Computed values

When the (11-20) facet of AsGaInN (R3m) (film thickness 5.6 Å) is calculated with DFT (LDA), the ionisation energy is 5.20 eV. When Se substituting for Cl in a sheet of AlCl3 (under +1% of biaxial strain in its plane, 16.7% Se) is calculated with PBEsol+D3(BJ) (remark: doubtful), the ionisation energy is 6.84 eV. When the (0 1 0) facet of Ge3Si2Sn (Imm2) (H-capped slab of thickness 6.1 Å) is calculated with DFT (PBEsol), the ionisation energy is 4.27 eV. We ran r²SCAN+rVV10 on a two-dimensional structure of AgBiP2Se6 (R-3) (2 layers thick) and found that its ionisation energy is 5.74 eV. We ran PBE+D3(BJ) on a two-dimensional structure of BiInSb4Te9 (Cm) (1L) (remark: doubtful) and found that its ionisation energy is 4.97 eV. When the (001) surface of alpha-cristobalite SiO2 (P41212) (8.8 Å film) is calculated with DFT (r2SCAN), the ionisation energy is 8.40 eV. Measurements on SiO2 (amorphous) find an ionisation energy of 9.4 eV. When the (11-20) facet of CuInSe2 (copper indium selenide) (R3m) (film thickness 8.2 Å) is calculated with DFT (PBEsol), the ionisation energy is 4.84 eV. Measurements on CuInSe2 (I-42d) find an ionisation energy of 5.65 eV (single crystal, (011) face, photoelectron spectroscopy). We ran DFT (PBEsol) on the (1 0 0) facet of In3P2Sb (I-4m2) (film thickness 8.8 Å) and found that its ionisation energy is 4.74 eV.